Crystal & Space group & Case & Theory & Remark & Computed smallest direct gap [eV] & experimental value \\
\hline
brookite TiO2 & Pbca & +3% biaxial strain in the (100) plane & r²SCAN & - & 2.908 & unstrained TiO2 (brookite, Pbca): band gap = 3.1 eV \\
Ge4Se3Te & Pm, monoclinic & - & GW (G0W0@PBE) & - & 1.109 & - \\
orthorhombic zinc tin nitride & Pna2_1, orthorhombic & - & PBE & doubtful: the gap is so narrow that the bands may be crossed or inverted & 0.107 & - \\
SnSiO4 & Cmmm & - & HSE06 & - & 3.684 & - \\
Mg2ZnO3 & P-3m1, trigonal & - & GW (G0W0@PBE) & - & 4.954 & - \\
HfSe2 (hafnium diselenide) & - & isolated sheet & PBE & - & 1.490 & - \\
cubic thallium iodide & Pm-3m, cubic & - & LDA & - & 1.658 & TlI (Cmcm): band gap = 2.8 eV \\
Li2TaAsO6 & R3, rhombohedral & - & HSE06@PBE & - & 4.815 & - \\
CaPbHf2O6 & Amm2, orthorhombic & at 2.5 GPa & LDA & - & 3.241 & - \\
wurtzite cadmium sulfide & P6_3mc, hexagonal & biaxial ε∥ = +1.5%, (0001) plane & PBEsol & - & 0.924 & unstrained CdS (wurtzite, P63mc): band gap = 2.58 eV (exciton reflectance) \\
marcasite FeTe2 & Pnnm & - & TPSS & doubtful: the gap is so narrow that the bands may be crossed or inverted & 0.621 & - \\
cuprite-type silver oxide & - & biaxial ε∥ = -1.6%, (110) plane & HSE06 & doubtful: the step to a band edge, which was taken from another method's bands, may not hold here & 1.187 & unstrained Ag2O (Pn-3m): band gap = 1.35 eV (approximate) \\
zinc-blende ZnS & F-43m & - & HSE06 & - & 2.928 & band gap = 3.67 eV (sphalerite) \\
Ge3N4 (germanium nitride) & I-43d, cubic & - & HSE06@PBE & - & 3.009 & - \\
Ba4Nb2O9 & P63/m & +1.6% biaxial strain in the (0001) plane & PBE0 & - & 5.927 & - \\
InGaAl2N4 & P-6m2, hexagonal & at 2 GPa & LDA & - & 1.826 & - \\